Calculations on a MgCd2SeTe2(11-20) slab (No. 156) (6.8 Å thick film) with DFT (LDA) yield a calculated band gap of 1.6 eV.
Calculations on a PtNiSiGe(001) slab (No. 4) (14.1 Å thick film) with DFT-r2SCAN yield a calculated band gap of 0.0 eV.
Experimentally, Al2O3 (C2/m) has a band gap of 7.4 eV (θ). Calculations on θ-Al2O3 (C2/m) with PBEsol+D3(BJ) yield a calculated band gap of 4.4 eV.
With DFT-PBEsol, we obtain for a TaReS2Te2(110) slab (No. 44) (5.1 Å thick film) a calculated band gap of 0.0 eV.
Calculations on an Al4P2AsSb(11-20) slab (No. 160) (10.1 Å thick film) with DFT-HSE06 yield a calculated band gap of 1.1 eV.
With HSE06@PBE, we obtain for an Al2CS(11-20) slab (No. 160) (6.9 Å thick film) a calculated band gap of 2.0 eV.
Calculations on the (010) surface of AlGa5P6 (Cm) (17.5 Å film) with HSE06@PBE yield a calculated band gap of 1.8 eV.
Experimentally, SnO2 (Pbcn) has a band gap of 3.74 eV (film, optical transmission). With DFT-PBE, we obtain for α-PbO2-type SnO2 (Pbcn) a calculated band gap of 1.4 eV.
Calculations on a two-dimensional crystal of aluminium chloride (AlCl3) (No. 12) (4 monolayers) with r2SCAN+rVV10 yield a calculated band gap of 5.9 eV.
With HSEsol, we obtain for an ordered SnS0.5Se0.5(11-20) slab (No. 166) (8.4 Å thick film) a calculated band gap of 1.4 eV.
With HSE03, we obtain for the (100) surface of La2Si3N4O3 (P-421m) (7.8 Å film) a calculated band gap of 2.5 eV.
Calculations on the (100) surface of HfGeO4 (I-4m2) (7.7 Å film) with DFT (LDA) yield a calculated band gap of 2.5 eV.
Experimentally, bulk HgSe (F-43m) has a band gap of 0.0 eV (zero-gap material). Calculations on the (11-20) surface of wurtzite HgSe (P63mc) (8.7 Å film) with DFT-PBEsol yield a calculated band gap of 0.8 eV.
In experiments on bulk Ta2O5 (phase not stated), the band gap is 3.85 eV (crystalline). Calculations on the (010) facet of tantala (Ta2O5) (No. 59) (6.5 Å thick film) with DFT-PBE yield a calculated band gap of 2.0 eV.
Experimentally, AlGaO3 (alloy, R-3c) has a band gap of 6.45 eV (film, XPS energy-loss onset). With GW (G0W0 from PBE), we obtain for AlGaO3 (No. 148) a calculated band gap of 6.4 eV.
Calculations on a thin (010)-oriented layer of Zn2Al3 (around 14 Å thick, {110} surface in the parent cubic setting) with DFT-PBE yield a calculated band gap of 0.0 eV.
In experiments on bulk HfO2 (monoclinic, P21/c), the band gap is 5.8 eV. Calculations on a polar orthorhombic hafnia(100) slab (No. 29) (10.4 Å thick film) with DFT-PBEsol yield a calculated band gap of 4.2 eV.
With DFT-PBEsol, we obtain for the (110) surface of SrHf5 (P2/m) (8.3 Å film) a calculated band gap of 0.0 eV.
Calculations on ordered Sn0.25Si0.75S2 (No. 5) with DFT-HSE06 yield a calculated band gap of 3.3 eV.
With AM05, we obtain for an ordered W0.8Mo0.2(0001) slab (No. 166) (4.5 Å thick film) a calculated band gap of 0.0 eV.
In the lab, WSSe (R3m) shows an optical gap of 1.77 eV (film, 1 layer, 295 K, micro-photoluminescence peak). With vdW-DF-cx, we obtain for WSSe (R3m) a calculated band gap of 0.8 eV.
With DFT-PBEsol, we obtain for Ga4AlPN4 (Imm2) a calculated band gap of 0.0 eV.
Experimentally, bulk TiO2 (rutile, P42/mnm) has a band gap of 3.0 eV (direct). Calculations on the (100) surface of rutile TiO2 (P42/mnm) (11.5 Å film) with DFT-r2SCAN yield a calculated band gap of 2.4 eV.
With HSEsol, we obtain for the (11-20) surface of In2AlAs3 (P3m1) (4.3 Å film) a calculated band gap of 2.3 eV.
Experiment gives bulk CaS (Fm-3m) a band gap of 4.41 eV. With WC, we obtain for the (110) surface of rock-salt CaS (Fm-3m) (10.0 Å film) a calculated band gap of 1.9 eV.
With HSE06@PBE, we obtain for the (110) surface of YAl2N3 (Cmc21) (5.0 Å film) a calculated band gap of 2.7 eV.
With HSE06@PBE, we obtain for a (11-20) film of Ga2AlP2Sb (about 8 Å thick (on the ordered crystal's own axes), with Bi for the outermost Sb) a calculated band gap of 1.4 eV.
Calculations on InGaAlAs3 (No. 44) with DFT-PBEsol yield a calculated band gap of 0.5 eV.
With HSE06@PBE, we obtain for a two-dimensional crystal of ordered Sn0.5Ge0.5Se (No. 11) (2 monolayers) a calculated band gap of 1.1 eV.
Calculations on a NbSiC2(11-20) slab (No. 156) (9.7 Å thick film) with DFT-PBEsol yield a calculated band gap of 0.0 eV.
With vdW-DF-cx, we obtain for a CoAuSi2(100) slab (No. 31) (3.5 Å thick film) a calculated band gap of 0.0 eV.
In the lab, ZnS (P63mc) shows a band gap of 3.91 eV (2H, 2 K, gap at Gamma). With DFT-r2SCAN, we obtain for wurtzite zinc sulphide (No. 186) a calculated band gap of 2.6 eV.